{"compound": "ZnN6", "space_group": "C2", "system": "+2.4% biaxial strain in the (010) plane", "method": "r2SCAN", "calculated direct gap E_g,dir [eV]": 3.753}
{"compound": "Ti3Mo4", "space_group": "I4/mmm", "system": "at 10 GPa", "method": "HSE06", "density of electronic states g(E) within roughly 0.2 eV on either side of the Fermi level [states/eV per atom]": 0.743}
{"compound": "MgZn3S4", "space_group": "#160", "method": "PBEsol", "harmonic average of the effective mass of holes over crystal directions [mₑ]": 0.438}
{"compound": "SrLa3Mg4", "space_group": "#123", "method": "PBEsol", "volume [Å³ per atom]": 31.0}
{"compound": "Sr2MgSe3", "space_group": "P-3m1", "method": "r2SCAN", "calculated direct gap E_g,dir [eV]": 3.011}
{"compound": "rock-salt potassium bromide", "space_group": "#225", "system": "+3% [111] uniaxial strain", "method": "PBEsol", "calculated energy band gap [eV]": 4.27, "measured": "unstrained KBr (Fm-3m): optical gap 6.7 eV (lowest absorption peak)"}
{"compound": "tetragonal CHN", "method": "HSE06+D3", "calculated energy band gap [eV]": 8.32}
{"compound": "BaSBr", "space_group": "#12", "method": "LDA", "lowest zone-center optical phonon frequency (negative if imaginary) [cm^-1]": 41.46}